When β-tin Si (I4₁/amd) is calculated with PBEsol, the volumetric mass density is 3.102 g cm⁻³, the mean distance to the closest neighbouring atom is 2.480 Å, the length of lattice vector a is 4.784 Å, the c is 2.628 Å and the shortest interatomic distance involving Si is 2.480 Å. Measurements on Si (Fd-3m) find a density of 2329 kg/m³, or 2.329 g/cm³ (293 K).
We ran LDA on trigonal ordered ZnS₀.₅Te₀.₅ (P3m1) and found that its electron effective mass is 0.14 m₀.
We ran PBEsol on bct Sn (I4/mmm) and found that its volumetric mass density is 7.505 g cm⁻³, its mean distance to the closest neighbouring atom is 3.258 Å, its length of lattice vector a is 3.576 Å, its c is 4.106 Å and its avg. NN distance at the Sn site (12 neighbors) is 3.364 Å. As measured, it has a = 3.182, c = 5.831 Å (diffraction). As measured, Sn (white tin (tetragonal), I41/amd) has a density of 7.31 g/cm³.
When hexagonal close-packed Zn is calculated with PBEsol (remark: doubtful: the average over energy may be far from the value at the Fermi level itself, and can even change the other way), the density of states N(E) averaged over approximately E_F ± 0.2 eV is 0.203 states/eV per atom.
We ran r2SCAN on rhombohedral MoB₂ (+1% biaxial strain in the (0001) plane) and found that its density of states N(E) averaged over approximately E_F ± 0.2 eV is 0.297 states/eV per atom, its free-carrier plasma energy averaged over all directions is 6.150 eV, its ħω_p,ab is 5.462 eV, its c-axis unscreened plasma energy is 7.336 eV, its orientationally averaged ρλ figure of merit is 9.215 10⁻¹⁶ Ω m² and its bulk resistivity × MFP, basal plane is 10.90 10⁻¹⁶ Ω m².
We ran PBEsol on 2H-SiC (P6₃mc) (-2.4% uniaxial strain along [0001]) (remark: without LO-TO splitting) and found that its highest phonon wavenumber at q = 0 (without LO–TO splitting) is 863 cm^-1. In experiments on unstrained SiC (3-layer polytype, F-43m), the highest zone-centre phonon is 795 cm⁻¹ (Raman).
We ran PBEsol on tetragonal Ca₂PbN₂ (calcium lead nitride) (I4/mmm) and found that its volumetric mass density is 6.148 g cm⁻³, its mean distance to the closest neighbouring atom is 2.264 Å, its length of lattice vector a is 3.526 Å, its c is 13.71 Å and its avg. NN distance at the Pb site (2 neighbors) is 2.195 Å.
When hexagonal ScAuO₂ (scandium gold oxide) (P6₃/mmc) is calculated with HSE06, the computed bandgap is 3.0 eV.
When Na2Te (Fm-3m) is calculated with PBEsol, the stiffness matrix element C44 is 12.25 GPa, the Poisson's ratio (Hill) is 0.260, the longitudinal wave velocity of the polycrystalline aggregate is 3.434 km s⁻¹, the polycrystalline shear wave velocity is 1.957 km s⁻¹ and the Debye temperature Θ_D from the average sound velocity is 204.3 K.
We ran PBEsol on trigonal ScInAlN₃ (scandium indium aluminum nitride) (P3m1) (+3% uniaxial strain along [0001]) and found that its computed direct band gap is 1.950 eV.
We ran PBEsol on cubic ordered LiI₀.₈₇₅Cl₀.₁₂₅ (Fm3̄m) (remark: doubtful: the cell and its end members may not have kept one structure) and found that its ΔH_mix relative to LiCl (Fm3̄m) and LiI (Fm3̄m) is 23.36 meV per atom.
When PdAs2 (Pa-3) is calculated with PET-OMAD-S (machine-learned potential), the volume is 18 Å3/atom. As measured, it has a volume of 17.81 Å³/atom (diffraction).